{"formula": "Rb3CrCl5", "sg": "C2/c", "xc": "r2SCAN+U+rVV10", "V/N [Å^3/atom]": 29}
{"formula": "Te", "sg": "F222", "experiment": "Te (P3121): volume = 33.99 Å³/atom (diffraction)", "xc": "DFT-PBE", "V/N [Å^3/atom]": 33}
{"formula": "Mg3Ag", "sg": "Pm-3n", "xc": "DFT (r2SCAN)", "V/N [Å^3/atom]": 20}
{"formula": "NaAu", "sg": "P63/mmc, hexagonal", "xc": "DFT (r2SCAN)", "V/N [Å^3/atom]": 21}
{"formula": "Hf2Zr3O10", "sg": "Imm2", "xc": "DFT (r2SCAN)", "V/N [Å^3/atom]": 11}
{"formula": "Ta4Ni3Zn", "sg": "Fm-3m, cubic", "xc": "DFT (r2SCAN)", "V/N [Å^3/atom]": 16}
{"formula": "Fe4(OH)3Cl5", "sg": "P1, triclinic", "xc": "DFT (r2SCAN)", "V/N [Å^3/atom]": 15}
{"formula": "NaUF6", "sg": "Fm-3m", "xc": "DFT (r2SCAN)", "V/N [Å^3/atom]": 21}
{"formula": "B2 SrS", "experiment": "SrS (Fm-3m): volume = 27.27 Å³/atom (diffraction)", "xc": "r2SCAN+rVV10", "V/N [Å^3/atom]": 24}
{"formula": "BiBO3", "sg": "R-3c, rhombohedral", "experiment": "BiBO3 (P21/c): volume = 13.07 Å³/atom (diffraction)", "xc": "r2SCAN+D4", "V/N [Å^3/atom]": 13}
{"formula": "La2CCl", "sg": "R-3m, rhombohedral", "experiment": "volume = 23.54 Å³/atom (diffraction)", "xc": "DFT-PBE", "V/N [Å^3/atom]": 24}
{"formula": "IrSn4", "sg": "P3121", "experiment": "IrSn4 (I41/acd): volume = 22.66 Å³/atom (diffraction)", "xc": "DFT (r2SCAN)", "V/N [Å^3/atom]": 23}
{"formula": "Si2Te3I2", "sg": "C2/m, monoclinic", "xc": "r2SCAN+D4", "V/N [Å^3/atom]": 39}
{"formula": "EuMn2P2", "sg": "P-3m1, trigonal", "xc": "DFT (r2SCAN)", "V/N [Å^3/atom]": 20}
{"formula": "SrMnSb2", "sg": "Pnma", "xc": "DFT (r2SCAN)", "V/N [Å^3/atom]": 29}
{"formula": "SrN2", "sg": "I4/mmm, tetragonal", "case": "no spin", "xc": "hybrid DFT (HSE06)", "V/N [Å^3/atom]": 15}
{"formula": "LaB3O6", "sg": "C2, monoclinic", "experiment": "LaB3O6 (C2/c): volume = 10.60 Å³/atom (diffraction)", "xc": "DFT (r2SCAN)", "V/N [Å^3/atom]": 10}
{"formula": "Re9Cu3Al8", "sg": "I4/mmm, tetragonal", "xc": "DFT (r2SCAN)", "V/N [Å^3/atom]": 14}
{"formula": "TiP2S6", "sg": "Fdd2, orthorhombic", "experiment": "volume = 24.13 Å³/atom (diffraction)", "xc": "DFT (r2SCAN)", "V/N [Å^3/atom]": 26}
{"formula": "LiNbNi2As2", "sg": "R3m, rhombohedral", "xc": "DFT (r2SCAN)", "V/N [Å^3/atom]": 15}
{"formula": "AgPS", "sg": "Pnma", "xc": "r2SCANh", "V/N [Å^3/atom]": 21}
{"formula": "Mn2PdBi2", "sg": "P63mc, hexagonal", "xc": "DFT (r2SCAN)", "V/N [Å^3/atom]": 23}
{"formula": "Cs2Li5Zn2Cl11", "sg": "C2", "xc": "DFT (r2SCAN)", "V/N [Å^3/atom]": 27}
{"formula": "CuHg2InTe4", "sg": "I-42m", "xc": "DFT (r2SCAN)", "V/N [Å^3/atom]": 33}
{"formula": "Tl2MoSiF6", "sg": "Fm-3m, cubic", "xc": "hybrid DFT (HSE06)", "V/N [Å^3/atom]": 19}
{"formula": "chalcopyrite AgInSe2", "sg": "I-42d, tetragonal", "experiment": "volume = 27.00 Å³/atom (diffraction)", "xc": "hybrid DFT (HSE06)", "V/N [Å^3/atom]": 28}
{"formula": "Fe3CoRh2Si2", "sg": "P-4m2, tetragonal", "xc": "DFT (r2SCAN)", "V/N [Å^3/atom]": 12}
{"formula": "RbReO4", "sg": "I41/a, tetragonal", "xc": "r2SCAN+rVV10", "V/N [Å^3/atom]": 18}
{"formula": "Co3Ni2Cu", "sg": "P-3m1, trigonal", "xc": "r2SCAN+rVV10", "V/N [Å^3/atom]": 11}
{"formula": "YCu2BS4", "sg": "I-42m, tetragonal", "xc": "DFT (r2SCAN)", "V/N [Å^3/atom]": 16}
{"formula": "LiYAl2", "sg": "Cmcm, orthorhombic", "xc": "DFT-PBE", "V/N [Å^3/atom]": 20}
{"formula": "KEuGeS4", "sg": "P21, monoclinic", "experiment": "volume = 25.33 Å³/atom (167 K, diffraction)", "xc": "DFT-PBE", "V/N [Å^3/atom]": 27}